Computed values

formula, symmetry, experimental value, theory, remark, result
calcite-type gallium orthoborate, -, "volume = 8.53 Å³/atom (100 K, diffraction)", revPBE, -, cell volume per atom 9.1 Å³/atom
LaIr3, R-3m, -, DFT (PBEsol), -, cell volume per atom 18.1 Å³/atom
orthorhombic thallium tetrathiophosphate, Pnma, "a = 8.733, b = 10.849, c = 8.959 Å (diffraction, on the paper's own axes)", rVV10, -, lattice parameter a 8.880 Å; lattice parameter b 10.888 Å; c-axis length 9.100 Å
alpha-vanadia, -, formation enthalpy = -2.298 eV/atom (298 K), optB86b-vdW, -, ΔE_f -2.41 eV atom⁻¹
tetragonal TiRh, P4/mmm, volume = 14.95 Å³/atom (diffraction), revTPSS, -, cell volume per atom 14.5 Å³/atom
sanmartinite (zinc tungsten oxide), -, "highest zone-centre phonon = 906.9 cm⁻¹ (wolframite, highest Raman-active mode (Ag); infrared modes not listed, Raman spectroscopy)", r²SCAN0, without LO-TO splitting, highest phonon wavenumber at q = 0 (without LO–TO splitting) 951 cm-1
rutile-type ruthenium oxide, -, -, hybrid DFT (HSE06), -, Ru spin magnetic moment m_s 1.07 μ_B
spinel CdCr2S4, Fd-3m, -, r²SCANh, -, computed minimum direct band gap 2.13 eV